Simulation summary

hexagonal strontium lithium antimonide SrLiSb in #194
functional: optPBE-vdW
volume: 28.4 Å³/atom
experimental value: SrLiSb (Pnma): volume 27.29 Å³/atom (diffraction)

monoclinic lithium cadmium lead oxide Li2CdPbO4 in #10
functional: DFT-PBEsol
volume: 11.6 Å³/atom

cubic AgW3 intermetallic in #225
functional: EAM (force field)
volume: 16.6 Å³/atom

monoclinic Fe7Co2Al3 intermetallic in #8
functional: PET-OMat-S (machine-learned potential)
volume: 11.7 Å³/atom